DFT results

[r²SCAN] HfZr5C [Cm, monoclinic]: ΔE_f = -0.3 eV atom⁻¹
[AM05] Sc2ZnAl [P4/mmm, tetragonal], (110) biaxial strain, ε = +1%: density of electronic states g(E) within roughly 0.2 eV on either side of the Fermi level = 0.652 states/eV per atom, average Fermi velocity = 3.451 10⁵ m/s
[r²SCAN+rVV10] Pb2HgSeTe2 [P1] (remark: doubtful: it includes the strain energy of another functional's geometry): ΔE_f = -0.4 eV atom⁻¹
[PET-OMat-S (machine-learned potential)] ordered Cd0.75Hg0.25S0.25Te0.75 [Pm, monoclinic]: ΔE_f = -0.4 eV atom⁻¹
[r²SCAN] Cu2ZnI4 [I-42m]: V/N = 31 Å3/atom
[DFT-LDA] CdSnS2 [P4/mmm, tetragonal], lattice fixed to that of CdPbS2: density of electronic states g(E) within roughly 0.2 eV on either side of the Fermi level = 0.193 states/eV per atom, average Fermi velocity = 6.520 10⁵ m/s
[DFT-LDA] SrAgBi [P63/mmc]: softest optical mode frequency at q = 0 (negative if unstable) = -36.53 cm-1
[DFT-LDA] CaAl2As2 [R-3m, rhombohedral]: shear modulus (VRH average) = 42.07 GPa, E_VRH = 104.1 GPa, single-crystal elastic constant C11 = 133.5 GPa, single-crystal elastic constant C12 = 32.01 GPa, single-crystal elastic constant C13 = 37.34 GPa, single-crystal elastic constant C33 = 113.6 GPa
[GGA-PBEsol] SrMg3Ge2 [Pn-3m, cubic]: V/N = 26 Å3/atom
[N12] IrGa2 [Fm-3m, cubic]: density of electronic states g(E) within roughly 0.2 eV on either side of the Fermi level = 0.432 states/eV per atom, average Fermi velocity = 8.633 10⁵ m/s, shear modulus (VRH average) = 30.37 GPa, E_VRH = 85.36 GPa, single-crystal elastic constant C11 = 178.5 GPa, single-crystal elastic constant C12 = 136.6 GPa
[optB88-vdW] MgHg2Zn3Te6 [P3m1]: ΔE_f = -0.4 eV atom⁻¹
[HSE] ordered MgS0.2Se0.8 [R3m, rhombohedral]: calculated band gap E_g = 3.6 eV
[rev-vdW-DF2] Ti2Se [P63/mmc, hexagonal], (0001) biaxial strain, ε = -3.6%: V/N = 16 Å3/atom [lab value: unstrained Ti2Se (Pnnm): volume 16.46 Å³/atom (diffraction)]
[GGA-PBEsol] Zr8MgAl [P4/m, tetragonal] (remark: without LO-TO splitting): ω_max(Γ) = 276 cm-1
[GGA-PBEsol] ordered Cd0.6Zn0.2Hg0.2Se0.6Te0.4 [Cm, monoclinic]: ΔE_f = -0.4 eV atom⁻¹
[MACE-MPA-0 (machine-learned potential)] Pd3Si2 [R-3m, rhombohedral], (0001) biaxial strain, ε = +2.4%: softest optical mode frequency at q = 0 (negative if unstable) = 53.08 cm-1